Computed values

[GGA-PBEsol] ordered Cs0.5K0.5CdP (No. 164), neutral phosphorus vacancy, 24-atom host supercell: theoretical ε(lowest unoccupied) − ε(highest occupied) = 0.000 eV
[SevenNet-0 (machine-learned potential)] Cu4MnSc5 (No. 123), (110) facet, 4.5-Å-thick slab: surface energy γ = 1.07 J/m²
[GGA-PBEsol] YRu4Sn6 (I-42m), (001) surface, 14.7 Å film: density of states within about 0.2 eV of the Fermi energy = 0.482 states/eV per atom
[GGA-PBEsol] ZnHf2Si (No. 11), (100) facet, 9.9-Å-thick slab: surface energy γ = 2.17 J/m²
[EAM (force field)] CuAg9 (No. 83): softest optical mode frequency at q = 0 (negative if unstable) = 78.26 cm-1
[PET-OMAD-S (machine-learned potential)] GaNbZr (No. 129), neutral niobium vacancy, supercell size: 24 atoms, reference: pure elements: defect formation enthalpy ΔHf = 1.86 eV
[GGA-PBEsol] V5S8 (No. 12): density of states within about 0.4 eV of the Fermi energy = 0.664 states/eV per atom, spin polarization near the Fermi level = 18.53 %, largest atomic spin magnetic moment = 1.431 μ_B [experimental value: ordered moment = 1.5 μB (for V, neutron diffraction)]
[HSE06@PBE] Li2AlGaTe4 (I-4): theoretical electronic band gap = 2.37 eV